{"compound": "N6Nb4VZr", "space_group": "P3m1", "system": "at 8 GPa", "method": "GGA-PBE", "DOS within ~0.4 eV of E_F [states/eV per atom]": 0.515}
{"compound": "Ga2AlPAs2", "space_group": "P3m1", "system": "-1.5% biaxial strain in the (11-20) plane", "method": "GGA-PBEsol", "remark": "without LO-TO splitting", "top zone-centre optical mode [cm-1]": 425}
{"compound": "CaSrHf2O6", "space_group": "Amm2", "method": "SevenNet-l3i5 (machine-learned potential)", "K_0 [GPa]": 146}
{"compound": "ordered Hf2TiSi0.5Ge0.5O8", "space_group": "P-4m2", "method": "MACE-MPA-0+D3(BJ) (machine-learned potential)", "remark": "without LO-TO splitting", "top zone-centre optical mode [cm-1]": 967}
{"compound": "BiFeNb", "space_group": "F-43m", "system": "on the lattice of NbFeSb", "method": "BLYP", "magnetic moment [Bohr magnetons per atom]": 0.0}
{"compound": "ordered Sn0.25Si0.75", "space_group": "P3m1", "system": "+2.4% uniaxial strain along [1-100]", "method": "LDA", "remark": "without LO-TO splitting", "top zone-centre optical mode [cm-1]": 465}
{"compound": "ordered InTe0.5Se0.5", "space_group": "R3m", "system": "at 4 GPa", "method": "r2SCAN+rVV10", "average volume per atom [A^3/atom]": 29}
{"compound": "RuCo2Ni2Si10", "space_group": "R3m", "system": "at 3 GPa", "method": "GGA-PBEsol", "DOS within ~0.4 eV of E_F [states/eV per atom]": 0.278}
{"compound": "wurtzite AlN", "system": "+1% biaxial strain in the (10-10) plane", "method": "GGA-PBE", "c [angstrom]": 5.067, "theoretical density [g cm⁻³]": 3.157, "average nearest-neighbor distance [angstrom]": 1.906, "minimum distance from Al to its nearest neighbors [angstrom]": 1.906, "maximum distance from Al to its first-shell neighbors [angstrom]": 1.926, "out-of-plane strain normal to (10-10) [%]": -0.588, "experimental value": "unstrained AlN (P63mc): density = 3.255 g/cm³ (ceramic, 98-99.8% purity); unstrained AlN (wurtzite, P63mc): a = 3.11, c = 4.98 Å (298 K, ultrafine powder, X-ray diffraction)"}
{"compound": "c-HfO2", "system": "at 3 GPa", "method": "GGA-PBEsol", "average volume per atom [A^3/atom]": 11, "experimental value": "HfO2 (Fm-3m) at ambient pressure: volume = 11.15 Å³/atom (diffraction)"}
{"compound": "Mn2AuIn", "space_group": "P4/mmm", "method": "GGA-PBE", "DOS within ~0.4 eV of E_F [states/eV per atom]": 0.590, "maximum local spin moment [Bohr magnetons]": 3.665}
{"compound": "Zn3SSe2", "space_group": "I-4m2", "method": "GGA-PBEsol", "K_0 [GPa]": 69}
{"compound": "PtS4Ta", "space_group": "P2/m", "system": "at 1.5 GPa", "method": "r2SCAN+D3(BJ)", "maximum distance from Pt to its first-shell neighbors [angstrom]": 2.419, "relative volume change [%]": -3.659}
{"compound": "Br2Pb", "space_group": "P42/mnm", "method": "HSE06@PBE", "calculated E_gap [eV]": 3.3, "experimental value": "Br2Pb (Pnma): band gap = 4.1 eV (8 K, two-photon excitation spectroscopy)"}
{"compound": "O7Pb3Zr2", "space_group": "I4/mmm", "system": "at 12 GPa", "method": "GGA-PBEsol", "m_h* (harmonic average over directions) [m0]": 0.480}
{"compound": "Ag2CuSn", "space_group": "Pmm2", "method": "r²SCAN", "remark": "doubtful: it includes the strain energy of another functional's geometry", "formation energy [eV per atom]": 0.1}
{"compound": "MoO9W2", "space_group": "P-3m1", "system": "+1.5% biaxial strain in the (0001) plane", "method": "GGA-PBEsol", "calculated E_gap [eV]": 0.2}
{"compound": "4H-CSi", "space_group": "P63mc", "method": "LDA", "average volume per atom [A^3/atom]": 10, "experimental value": "CSi (R3m): volume = 10.33 Å³/atom (diffraction)"}
{"compound": "HfO9Sr3Ti2", "space_group": "P-3m1", "system": "-1.5% biaxial strain in the (0001) plane", "method": "GGA-PBEsol", "out-of-plane strain normal to (0001) [%]": 1.169}
{"compound": "WMo", "space_group": "Cmme", "system": "+2% biaxial strain in the (010) plane", "method": "EAM (force field)", "energy relative to the unstrained structure [meV per atom]": 18.77, "average in-plane stress (tensile positive) [GPa]": 9.157}
{"compound": "AlC2ScZn", "space_group": "P-4m2", "method": "GGA-PBE", "calculated lowest direct bandgap [eV]": 0.615}
{"compound": "β-N4Si3", "system": "started as P63", "method": "PET-OMAD-S (machine-learned potential)", "K_0 [GPa]": 236, "experimental value": "bulk modulus = 234 GPa (β, ceramic, hot-pressed, textured)"}
{"compound": "face-centered cubic Pt", "method": "vdW-DF2", "DOS within ~0.2 eV of E_F [states/eV per atom]": 2.193, "Fermi-surface average of v_F [10⁵ m/s]": 3.427, "VRH shear modulus G [GPa]": 21.03, "C11 [GPa]": 171.5, "C12 [GPa]": 147.9, "experimental value": "shear modulus = 61 GPa (polycrystal, 291 K, pure, cast), C11 = 346.7 GPa (fcc, 298 K), C12 = 245.8 GPa (single crystal, 300 K, inelastic X-ray scattering)"}
{"compound": "BInN4Sc2", "space_group": "Cm", "system": "+0.75% biaxial strain in the (010) plane", "method": "GGA-PBEsol", "average volume per atom [A^3/atom]": 12}
{"compound": "zircon-type LuO4P", "space_group": "I41/amd", "system": "at 15 GPa", "method": "PET-OMAD-S (machine-learned potential)", "average volume per atom [A^3/atom]": 11, "experimental value": "LuO4P (I41/amd) at ambient pressure: volume = 11.44 Å³/atom (298 K, diffraction)"}
{"compound": "ordered W0.5Mo0.5S2", "space_group": "P-6m2", "system": "-2% uniaxial strain along [1-100]", "method": "LDA", "calculated lowest direct bandgap [eV]": 1.639, "experimental value": "unstrained W0.5Mo0.5S2 (alloy, P63/mmc): smallest direct gap = 1.92 eV (80 K, reflectance)"}
{"compound": "fluorite-type AuIn2", "method": "SevenNet-0 (machine-learned potential)", "remark": "without LO-TO splitting", "top zone-centre optical mode [cm-1]": 87}
{"compound": "Al4GaInN6", "space_group": "Cm", "system": "-0.75% uniaxial strain along [010]", "method": "GGA-PBEsol", "average volume per atom [A^3/atom]": 11}
{"compound": "CdMg3S6Zn2", "space_group": "Pm", "method": "r²SCAN", "theoretical density [g cm⁻³]": 3.198, "average nearest-neighbor distance [angstrom]": 2.395, "unit cell dimension a [angstrom]": 6.849, "b-axis lattice constant [angstrom]": 3.960, "c [angstrom]": 9.736, "angle between the a and c axes of the conventional cell [degrees]": 90.06}
{"compound": "Pb2ScZr", "space_group": "Pmma", "system": "on the lattice of ZrTiPb2", "method": "LDA", "average nearest-neighbor distance [angstrom]": 2.919, "average Sc-site bond length (12 nearest neighbors) [angstrom]": 3.144}
{"compound": "CuSe2Tl", "space_group": "I-42d", "system": "+1.5% biaxial strain in the (001) plane", "method": "PBE+D3(BJ)", "average volume per atom [A^3/atom]": 26, "experimental value": "unstrained CuSe2Tl (I-42d): volume = 24.81 Å³/atom (diffraction)"}
{"compound": "O5TiW", "space_group": "I4mm", "system": "on the lattice of HfWO5", "method": "GGA-PBE", "remark": "doubtful", "m_h* (harmonic average over directions) [m0]": 1.486}